Simulation summary

HSE06 run on SiO2 (space group P21, No. 4), neutral missing O atom (v_O) (site 1 of 4), supercell of 36 atoms finished: calculated largest energy gap near the Fermi level = 6.863 eV, calculated energy gap between occupied and unoccupied states = 6.863 eV; vs expt.: undoped SiO2 (phase not stated): band gap 8.95 eV
r²SCAN+rVV10 run on ZrSn3S8 (space group C2/m, No. 12) finished: calculated largest energy gap near the Fermi level = 0.551 eV, calculated energy gap between occupied and unoccupied states = 0.551 eV
PBEsol run on GeSi7 (space group Pm, No. 6) finished: calculated largest energy gap near the Fermi level = 0.204 eV, calculated energy gap between occupied and unoccupied states = 0.204 eV
PBE0@PBE run on CaF2 (space group Fm-3m) finished: calculated largest energy gap near the Fermi level = 10.28 eV, calculated energy gap between occupied and unoccupied states = 10.28 eV; vs expt.: band gap 12.6 eV
LDA run on TiSi4C5 (space group R3m) finished: calculated largest energy gap near the Fermi level = 0.999 eV, calculated energy gap between occupied and unoccupied states = 0.999 eV
PW91 run on NaLi3H4 (space group Pm-3m, No. 221) finished: calculated largest energy gap near the Fermi level = 3.520 eV, calculated energy gap between occupied and unoccupied states = 3.520 eV
optB86b-vdW run on Ga2AlAs3 (space group P21, No. 4), Te at the As position (Te_As) (next to 3 Al and 1 Ga), site fraction 1/12 finished: calculated largest energy gap near the Fermi level = 0.666 eV, calculated energy gap between occupied and unoccupied states = 0.000 eV
rev-vdW-DF2 run on WMoSe4 (space group P-3m1), As substituting for Se (site 2 of 4), 4.17% As (remark: doubtful) finished: calculated largest energy gap near the Fermi level = 0.487 eV; vs expt.: Mo0.5W0.5Se2 (monolayer, P63/mmc): optical gap 1.57 eV (monolayer, 300 K, photoluminescence)
PBE run on MnZnF4 (space group Cmmm, No. 65), neutral missing Mn atom (v_Mn), supercell of 24 atoms finished: calculated largest energy gap near the Fermi level = 1.084 eV
HSE06 run on Mg2CdZn3O6 (space group P3m1, No. 156), neutral Zn on the Cd site (Zn_Cd), supercell of 48 atoms finished: calculated largest energy gap near the Fermi level = 3.130 eV, calculated energy gap between occupied and unoccupied states = 3.130 eV
HSE06+D3(BJ)-ATM run on Mg2Zn2S3Se (space group P3m1) finished: calculated largest energy gap near the Fermi level = 3.018 eV, calculated energy gap between occupied and unoccupied states = 3.018 eV
LDA run on Al4SeS3 (space group P3m1, No. 156), Cd at the Al position (Cd_Al) (site 1 of 4), site fraction 1/16 (remark: doubtful: the moment doesn't fit the electron count, so bands are partly filled on this k-mesh) finished: calculated largest energy gap near the Fermi level = 0.881 eV, calculated energy gap between occupied and unoccupied states = 0.000 eV
LDA run on tetragonal GeO2 finished: calculated largest energy gap near the Fermi level = 1.150 eV, calculated energy gap between occupied and unoccupied states = 1.150 eV; vs expt.: band gap 4.6 eV (rutile, single crystal, spectroscopic ellipsometry)
PBE+D3 run on Na6O2BrCl (space group Fm-3m, No. 225) finished: calculated largest energy gap near the Fermi level = 2.077 eV, calculated energy gap between occupied and unoccupied states = 2.077 eV
PBE0 run on Pb3ZrTi2O9 (space group P4mm, No. 99) finished: calculated largest energy gap near the Fermi level = 3.911 eV, calculated energy gap between occupied and unoccupied states = 3.911 eV
PBE run on Ge3N4 (space group I-43d, No. 220), Al at the Ge position (Al_Ge), site fraction 1/12 finished: calculated largest energy gap near the Fermi level = 1.514 eV, calculated energy gap between occupied and unoccupied states = 0.000 eV
PBEsol run on InGa3S6 (space group R3), Zn substituting for In, 1 in 4 finished: calculated largest energy gap near the Fermi level = 0.277 eV, calculated energy gap between occupied and unoccupied states = 0.000 eV
PBEsol run on Cs2SiF6 (space group Fm-3m, No. 225), neutral Cu interstitial (Cu_i), supercell of 36 atoms finished: calculated largest energy gap near the Fermi level = 2.308 eV, calculated energy gap between occupied and unoccupied states = 0.657 eV
PBE+D3 run on γ-InSe (space group R3m, No. 160), neutral missing Se atom (v_Se) (site 1 of 2), supercell of 28 atoms finished: calculated largest energy gap near the Fermi level = 0.654 eV, calculated energy gap between occupied and unoccupied states = 0.654 eV; vs expt.: undoped InSe (rhombohedral, R3m): band gap 1.32 eV (indirect)
HSE03 run on YNbO4 (space group P2/c) finished: calculated largest energy gap near the Fermi level = 4.622 eV, calculated energy gap between occupied and unoccupied states = 4.622 eV; vs expt.: YNbO4 (monoclinic fergusonite, C2/c): band gap 4.56 eV (powder, 300 K, diffuse reflectance)
WC run on ScAlN2 (space group R3m, No. 160), Si at the N position (Si_N) (next to 3 Al and 1 Sc), site fraction 1/14 finished: calculated largest energy gap near the Fermi level = 1.013 eV, calculated energy gap between occupied and unoccupied states = 0.489 eV
r²SCAN+D3(BJ) run on InGaO3 (space group R3c, No. 161) finished: calculated largest energy gap near the Fermi level = 2.507 eV, calculated energy gap between occupied and unoccupied states = 2.507 eV; vs expt.: InGaO3 (β-Ga2O3 type, C2/m): band gap 3.3 eV (approximate)
LDA run on GeSi5N8 (space group I-4, No. 82), neutral missing Si atom (v_Si) (site 2 of 2), supercell of 28 atoms finished: calculated largest energy gap near the Fermi level = 2.627 eV, calculated energy gap between occupied and unoccupied states = 0.000 eV
r²SCAN run on Cd4HgSe2Te3 (space group Imm2, No. 44) finished: calculated largest energy gap near the Fermi level = 0.550 eV, calculated energy gap between occupied and unoccupied states = 0.550 eV